First-principles data

Calculations on intermetallic NaAg2 (#227) (biaxially strained by +1.5% in the (001) plane) with DFT-PBEsol yield a resistivity times mean free path, ρλ (along c) of 13.87 10⁻¹⁶ Ω m², an energy relative to the unstrained cell of 2.278 meV/atom and a mean in-plane stress, positive in tension of 1.152 GPa.

Calculations on tetragonal platinum(II) sulfide (uniaxial [001] strain of -2.25%, laterally clamped) with DFT-PBEsol (remark: doubtful) yield an electron effective mass of 0.31 m_e.

With RPBE+SOC, we obtain for intermetallic MgAl (#227) (constrained to the LiAl lattice) a theoretical band gap of 0.00 eV. As measured, unstrained MgAl (phase not stated) has a band gap of 0 eV (metallic, no gap).

With WC, we obtain for intermetallic Li2MgTl (#225) a density of states within about 0.2 eV of the Fermi level of 0.308 states/eV per atom and a mean Fermi velocity of 10.02 10⁵ m/s.

Calculations on intermetallic IrPt (#187) with DFT-PBE yield a theoretical band gap of 0.00 eV.

Calculations on wurtzite indium nitride (+1% axial strain in the [0001] direction) with DFT-PBEsol yield an elastic constant C44 of 46.90 GPa, an energy relative to the unstrained cell of 0.828 meV/atom, a uniaxial stress, positive in tension of 1.764 GPa, a Poisson's ratio (Hill average) of 0.320, a longitudinal speed of sound in a polycrystal of 5.458 km/s and a transverse speed of sound in a polycrystal of 2.806 km/s. Experiment gives InN (P63mc) a C44 of 55 GPa (film, grazing-incidence inelastic x-ray scattering).

Calculations on wurtzite zinc telluride (at 6 gigapascals) with DFT-PBEsol yield an electron effective mass of 0.19 m_e. When ZnTe (F-43m) at ambient pressure is measured, the electron mass is 0.12 m_e (average weighted mass).

Calculations on AlCu3 (Pmmm) with EAM (force field) (remark: doubtful: it relaxed to a cell whose proportions differ from the given one's by over 8%) yield a volume of 13.2 Å³/atom.

With DFT-PBE, we obtain for fluorite-type strontium chloride (-3% axial strain in the [111] direction) a volume of 29.2 Å³/atom. Experiment gives unstrained SrCl2 (Fm-3m) a volume of 28.23 Å³/atom (diffraction).

Calculations on VNbN2 (P-6m2) (on the lattice of HfNbN2) with DFT-PBEsol yield a resistivity times mean free path, ρλ (in the basal plane) of 19.63 10⁻¹⁶ Ω m² and a resistivity times mean free path, ρλ (along c) of 15.40 10⁻¹⁶ Ω m².

With PBEsol+SOC, we obtain for Ca3SiN (#221) (constrained to the Ca3GeN lattice) a density of states within about 0.2 eV of the Fermi level of 0.761 states/eV per atom.

With DFT-PBEsol, we obtain for rock-salt magnesium oxide (biaxially strained by -3.6% in the (111) plane) a lattice constant a of 4.134 Å, a density of 3.795 g/cm³, a mean distance to the nearest neighbour of 2.067 Å, a shortest distance from O to its first shell of neighbours of 2.067 Å, a longest distance from O to its first shell of neighbours of 2.067 Å and a strain normal to the (111) plane of 1.261 %. When unstrained MgO (Fm-3m) is measured, a = 4.213 Å (bulk). When unstrained MgO (periclase, Fm-3m) is measured, the density is 3.6 g/cm³ (specific gravity).

With PBE+rVV10L, we obtain for NaInSe2 (sodium indium selenide) (#166) (+3.6% biaxial strain parallel to (0001), zero out-of-plane strain) a theoretical smallest direct gap of 0.850 eV.

Calculations on intermetallic NbRuPtAl (#99) with DFT-r2SCAN yield a theoretical band gap of 0.00 eV.

With DFT-PBEsol, we obtain for zinc-blende AlAs (F-43m) (+1% biaxial strain in the (111) plane) a lowest optical phonon at the zone centre (negative if imaginary) of 346.2 cm⁻¹, a mean lattice thermal conductivity at 300 K of 71.53 W/(m K), a lattice thermal conductivity across the c axis at 300 K of 71.28 W/(m K), a lattice thermal conductivity along the c axis at 300 K of 72.02 W/(m K) and a mean lattice thermal conductivity at 300 K with a single isotope of each element of 71.53 W/(m K). Experiment gives unstrained AlAs (F-43m) a thermal conductivity of 0.8 W/(cm K) (300 K) and a thermal conductivity of 84 W/(m K) (bulk, approximate value). Experiment gives unstrained AlAs (zincblende, F-43m) a thermal conductivity of 91 W/(m K) (298 K).

With DFT-PBEsol, we obtain for GaAlAs2 (gallium aluminum arsenide) (#156) (+3.6% axial strain in the [0001] direction) a volume of 23.5 Å³/atom.

Calculations on B2NP (#156) with DFT-HSE06 yield a theoretical band gap of 1.29 eV.

With DFT-PBEsol, we obtain for K3NaMg4Sb4 (potassium sodium magnesium antimonide) (#107) a bulk modulus of 25 GPa.

With PET-OMat-S+D3(BJ) (machine-learned potential), we obtain for antifluorite potassium telluride (+2% axial strain in the [001] direction) an energy relative to the unstrained cell of 1.106 meV/atom and a uniaxial stress, positive in tension of 0.399 GPa.

Calculations on L12 TiPd3 (Pm-3m) with DFT-PBEsol yield a lattice constant a of 3.867 Å, a density of 10.54 g/cm³ and a mean distance to the nearest neighbour of 2.735 Å. As measured, it has a = 3.82 Å (diffraction).

Calculations on Ni3Si (Pm-3m) with GFN1-xTB (tight binding) yield a volume of 12.7 Å³/atom.

With DFT-PBEsol, we obtain for InSc2N3 (indium scandium nitride) (#156) (remark: without LO-TO splitting) a highest zone-center phonon of 632 cm-1.

With DFT-r2SCAN, we obtain for WSiC2 (P3m1) a density of 8.475 g/cm³, a mean distance to the nearest neighbour of 1.937 Å, a lattice constant a of 3.106 Å, a lattice constant c of 11.07 Å and a mean distance from the W site to its 4 nearest neighbours of 2.041 Å.

With DFT-PBEsol, we obtain for rock-salt sodium chloride a shear modulus (Hill average) of 15.45 GPa, a Young's modulus (Hill average) of 38.89 GPa, an elastic constant C11 of 56.83 GPa, an elastic constant C12 of 11.84 GPa and an elastic constant C44 of 11.97 GPa. When NaCl (Fm-3m) is measured, the shear modulus is 14.7 GPa, the Young's modulus is 40.1 GPa, the C11 is 49 GPa (NaCl structure, 298 K, adiabatic), the C12 is 13.11 GPa (single crystal, 300 K) and the C44 is 12.6 GPa (rock-salt, single crystal, 293 K).